{"formula": "Sr₃GdCoO₆", "sg": "R3̄c, no. 167", "xc": "DFT-HSE06", "max. abs. magnetic moment per Gd atom (within atomic spheres) [μB]": 6.86}
{"formula": "La₂Th₂S₇", "sg": "Imm2, no. 44", "xc": "DFT-r2SCAN", "ΔE(VB1–VB2) [eV]": 0.05}
{"formula": "Y₂Cu₃Al", "sg": "P6₃/mmc, no. 194", "xc": "DFT-r2SCAN", "Fermi-level density of states [per eV per atom]": 0.48}
{"formula": "V₁₄WAl", "sg": "Cmmm, no. 65", "xc": "DFT-r2SCAN", "nearest-neighbour spacing d(V–V) [Å]": 2.49, "nearest-neighbour bond length d(V–W) [Å]": 2.61, "nearest-neighbour bond length d(V–Al) [Å]": 2.64}
{"formula": "VCrCoSi", "sg": "F-43m", "xc": "DFT-HSE06", "calculated E_gap [eV]": 1.00}
{"formula": "TlHgNpBr6", "sg": "P312", "xc": "r2SCAN+rVV10", "hole effective mass m_h* in the (001) plane [m_0]": 22}
{"formula": "SrNi₄Ga₆", "sg": "P6̄m2, no. 187", "xc": "DFT-r2SCAN", "Sr 4d partial density of states at the Fermi level per eV per Sr atom": 0.25, "Ni 3d partial density of states at the Fermi level per eV per Ni atom": 0.42, "Ga 4s partial density of states at the Fermi level per eV per Ga atom": 0.047, "Ga 4p partial density of states at the Fermi level per eV per Ga atom": 0.21}
{"formula": "monoclinic La₂SiO₅", "xc": "DFT-r2SCAN", "b-axis hole mass m_h,b [m_0]": 1.6, "m_h at 3° to the (001) plane normal [m_0]": 2.8, "hole band mass in a direction inclined at 3° to [100] [m_0]": 7.5}
{"formula": "Zr₃Fe₈Ir", "sg": "R3m, no. 160", "xc": "DFT-r2SCAN", "volume per atom [Å3/atom]": 14.3}
{"formula": "BaAg₂AsSe₄", "sg": "I222, no. 23", "xc": "r2SCAN+rVV10", "enthalpy of formation [eV atom⁻¹]": -0.65}
{"formula": "KAlCr₂O₈", "sg": "P3̄m1, no. 164", "xc": "r2SCAN + spin-orbit coupling", "energy separation of the spin-split valence bands [meV]": 0.00, "valence-band spin-splitting constant [eV Å]": 0.00, "SOC-induced conduction-band spin splitting [meV]": 0.00, "spin-splitting parameter α of the conduction band [eV Å]": 0.00}
{"formula": "SrHfCu₁₀", "sg": "Pmmm, no. 47", "xc": "DFT-r2SCAN", "unscreened Drude ħω_p [eV]": 4.87, "minimum Drude plasma frequency over polarization directions [eV]": 3.82, "lowest plasmon excitation energy [eV]": 8.27, "plasmonic quality factor −ε_1/ε_2 at 633 nm": 0.79, "solar-weighted absorptance of an optically thick sample [%]": 30, "visible transmittance T_vis at a film thickness of 10 nm [%]": 36}
{"formula": "KTlMo2O8", "sg": "P-3m1", "xc": "DFT-r2SCAN", "E above hull [meV atom⁻¹]": 22, "cohesive energy (E_coh) [eV atom⁻¹]": 4.95, "volumetric mass density [g cm⁻³]": 4.23, "E_form (SOC) [eV atom⁻¹]": -1.866}
{"formula": "Sb", "sg": "Pmma", "xc": "r2SCAN+rVV10", "ρλ figure of merit along the worst transport axis [×10⁻¹⁶ Ω m²]": 35.9}
{"formula": "Au5SnGe", "sg": "P4/mmm", "case": "119Sn Mössbauer spectrum", "xc": "DFT-r2SCAN", "Sn Mössbauer shift δ (w.r.t. CaSnO₃ or SnO₂) [mm/s]": 2.46, "electric quadrupole splitting at the tin nucleus [mm/s]": 0.43, "electric field gradient V_zz at Sn [×10²¹ V/m²]": -5.14, "η_Q(Sn)": 0.00}
{"formula": "La₂O₂Te", "sg": "P6₃/mmc, no. 194", "measured": "La2O2Te (I4/mmm): volume = 22.26 Å³/atom (diffraction)", "xc": "DFT-r2SCAN", "volume per atom [Å3/atom]": 22.7}
{"formula": "Rh₂Pt₆Zn", "sg": "P4₂/mnm, no. 136", "xc": "DFT-r2SCAN", "enthalpy of formation [eV atom⁻¹]": -0.16}
{"formula": "La₂Zr₂O₇", "sg": "C2/m, no. 12", "xc": "r2SCAN shifted to the HSE06 gap", "long-wavelength refractive index": 1.86, "electronic dielectric constant": 3.44, "index of refraction at 589 nm": 1.89, "optical birefringence (λ → ∞)": 0.031, "optical anisotropy Δn (589 nm)": 0.033, "Abbe number V_d": 40}
{"formula": "Ti2Co2BiSb", "sg": "Pm", "xc": "DFT-r2SCAN", "per-atom electron population of the occupied Bi(6p) states": 3.7, "centre of gravity of the occupied Bi 6p states with respect to the top of the valence band [eV]": -3.32, "per-atom electron population of the occupied Sb(5s) states": 1.5, "centre of gravity of the occupied Sb 5s states with respect to the top of the valence band [eV]": -10.01, "per-atom electron population of the occupied Sb(5p) states": 3.8, "centre of gravity of the occupied Sb 5p states with respect to the top of the valence band [eV]": -3.52}
{"formula": "Mg₃Sc₂TaN₆", "sg": "C2/m, no. 12", "xc": "DFT-r2SCAN", "⟨q_Bader⟩(Mg) [e]": 1.72, "⟨q_Bader⟩(Sc) [e]": 1.89, "⟨q_Bader⟩(Ta) [e]": 2.58, "⟨q_Bader⟩(N) [e]": -1.92}
{"formula": "C16H14Cl2N2", "sg": "P-1", "xc": "DFT-HSE06", "calculated E_gap [eV]": 4.10}
{"formula": "Ta₃Nb₄Mo₄", "sg": "C2/m, no. 12", "xc": "DFT-r2SCAN", "per-atom electron population of the occupied Ta(5d) states": 3.9, "occupied Ta 5d band center relative to the Fermi level [eV]": -1.91, "per-atom electron population of the occupied Nb(4d) states": 4.2, "occupied Nb 4d band center relative to the Fermi level [eV]": -1.93, "per-atom electron population of the occupied Mo(4d) states": 5.2, "occupied Mo 4d band center relative to the Fermi level [eV]": -2.08}
{"formula": "FeIrS4", "sg": "P21/c", "xc": "DFT-r2SCAN", "per-atom electron population of the occupied Fe(3d) states": 6.9, "occupied Fe 3d band center relative to the Fermi level [eV]": -2.59, "per-atom electron population of the occupied Ir(5d) states": 7.5, "occupied Ir 5d band center relative to the Fermi level [eV]": -4.61, "per-atom electron population of the occupied S(3p) states": 4.3, "occupied S 3p band center relative to the Fermi level [eV]": -5.92}
{"formula": "La₅PtZn₄", "sg": "P4/mmm, no. 123", "xc": "DFT-r2SCAN", "per-atom electron population of the occupied La(5d) states": 2.5, "occupied La 5d band center relative to the Fermi level [eV]": -1.79, "per-atom electron population of the occupied La(4f) states": 0.2, "occupied La 4f band center relative to the Fermi level [eV]": -1.31, "per-atom electron population of the occupied Pt(5d) states": 8.9, "occupied Pt 5d band center relative to the Fermi level [eV]": -3.26}